First-principles data

compound & space group & case & method & volume per atom [Å3/atom] & expt. \\
\hline
In$_3$Cd$_3$P$_3$Se$_2$S & Cm & at 1 GPa & DFT-PBEsol & 25.7 & - \\
Sn$_2$Pt & Pnnm & - & DFT-PBEsol & 22.7 & Sn2Pt (Fm-3m): volume 22.19 Å³/atom (diffraction) \\
InScS$_3$ & P2$_1$/m & - & rVV10 & 25.0 & - \\
Ge2SSe3 & Pmn21 & - & r²SCAN+D3(BJ) & 22.1 & - \\
GaRh$_6$Mo & P4/mmm & - & DFT-HSE06 & 13.7 & - \\
Cd$_4$Mg$_2$S$_3$Se$_3$ & P3m1 & at 1.5 GPa & DFT-r2SCAN & 25.5 & - \\
zincblende CdS & - & - & SCAN+rVV10 & 25.0 & volume 24.81 Å³/atom (diffraction) \\
Hg$_2$Cl$_3$I & Pmm2 & - & r²SCAN+D3(BJ) & 29.9 & - \\
SnIrCa & P4/nmm & at 4.5 GPa & DFT-PBEsol & 21.3 & - \\
ZnMg$_2$O$_3$ & I4/mmm & - & TM & 9.5 & - \\
Ca$_3$BaSi$_8$ & R32 & - & DFT-HSE06 & 22.4 & - \\
B2 KH & - & +2.4% biaxial strain in the (001) plane & r²SCAN+D4 & 19.7 & unstrained KH (Fm-3m): volume 23.15 Å³/atom (diffraction) \\